Simulation summary

rigid-ion Morse (force field) gives ilmenite MgSnO$_3$ a volume per atom of 11 Å3/atom.
SevenNet-l3i5 (machine-learned potential) predicts that Pt2GeSi (P21/m) has a volume per atom of 16 Å3/atom.
DFT-LDA gives rhombohedral CsGeBr3 (R3m) (remark: doubtful) a volume per atom of 32 Å3/atom.
PET-OMat-S (machine-learned potential) predicts that Mg$_3$HgTe$_4$ (P-43m) has a volume per atom of 35 Å3/atom.
PBE+D3(BJ) gives MoSeTe (P6$_3$mc) a volume per atom of 22 Å3/atom.
DFT (PBEsol) gives Na$_2$Cd$_3$Se$_4$ (P-43m) a volume per atom of 28 Å3/atom.
r2SCAN meta-GGA gives K$_2$Zn$_6$O$_7$ (P4$_2$/mnm) a volume per atom of 13 Å3/atom. Experimentally, K2Zn6O7 (P42nm) has a volume of 13.20 Å³/atom (diffraction).
DFT (PBEsol) gives Ga$_2$NP (P3m1) a volume per atom of 16 Å3/atom.
DFT (PBEsol) gives Ba$_2$TeS (P4/mmm) a volume per atom of 37 Å3/atom.
DFT (PBE) predicts that HfTiSi$_2$ (Pmc2$_1$) has a volume per atom of 16 Å3/atom.
DFT-LDA predicts that diamond-cubic Ge has a volume per atom of 23 Å3/atom. In the lab, it shows a volume of 22.64 Å³/atom (298 K, diffraction).
DFT (PBEsol) gives rutile TiO$_2$ a volume per atom of 10 Å3/atom. When TiO2 (P42/mnm) is measured, the volume is 10.41 Å³/atom (diffraction).
PET-OMat-S+D3(BJ) (machine-learned potential) predicts that Bi$_2$InSbTeSe$_5$ (Cm) has a volume per atom of 28 Å3/atom.
DFT-LDA predicts that TaSe$_2$ (P6$_3$/mmc) has a volume per atom of 21 Å3/atom. In the lab, TaSe2 (P63/mmc) shows a volume of 21.58 Å³/atom (diffraction).
DFT (PBE) predicts that Ca$_4$PSbI$_2$ (C2/m) has a volume per atom of 33 Å3/atom.
PET-OMat-S (machine-learned potential) gives Mg$_2$WMoO$_8$ (C2) a volume per atom of 13 Å3/atom.
SevenNet-0+D3(BJ) (machine-learned potential) gives B20 CoSi (P213) a volume per atom of 11 Å3/atom.
PBE+D3(BJ) predicts that BaSr$_2$Sn$_3$O$_9$ (P-3m1) has a volume per atom of 14 Å3/atom.
MACE-MPA-0 (machine-learned potential) gives La$_2$ScAlO$_6$ (R-3) a volume per atom of 12 Å3/atom.
EAM (force field) gives α-Ti (P63/mmc) a volume per atom of 18 Å3/atom. Measurements on it find a volume of 17.64 Å³/atom (diffraction).
DFT (PBEsol) gives VNbO$_4$ (Pmma) a volume per atom of 18 Å3/atom.
PET-OMat-S+D3(BJ) (machine-learned potential) predicts that HfZrS$_4$ (P2/m) has a volume per atom of 22 Å3/atom.
r2SCAN meta-GGA gives Sc$_3$Al$_2$InN$_6$ (Cm) a volume per atom of 11 Å3/atom.
PET-MAD-S 1.6 (machine-learned potential) predicts that YB$_2$C$_2$ (P4/mbm) has a volume per atom of 10 Å3/atom.
DFT (PBE) gives Ta$_2$O$_5$ (Pbam) a volume per atom of 18 Å3/atom. Measurements on Ta2O5 (Pmmm) find a volume of 12.73 Å³/atom (diffraction).
PET-MAD-S 1.6 (machine-learned potential) gives NaZnSb (P4/nmm) a volume per atom of 24 Å3/atom. In the lab, it shows a volume of 24.61 Å³/atom (diffraction).
MACE-MPA-0 (machine-learned potential) gives TiSnO$_4$ (Cmmm) a volume per atom of 12 Å3/atom.
r²SCAN+D3(BJ) gives InAlS$_3$ (R32) a volume per atom of 19 Å3/atom.
MACE-MPA-0 (machine-learned potential) gives In$_9$AlGa$_2$As$_{12}$ (Cm) a volume per atom of 28 Å3/atom.
DFT (PBEsol) predicts that zircon-type ThGeO$_4$ has a volume per atom of 14 Å3/atom. When ThGeO4 (I41/amd) is measured, the volume is 14.24 Å³/atom (diffraction).
DFT (PBE) gives MnP-type NiSi (Pnma) a volume per atom of 12 Å3/atom. When it is measured, the volume is 12.15 Å³/atom (diffraction).
AM05 gives MgLiSn (F-43m) a volume per atom of 22 Å3/atom.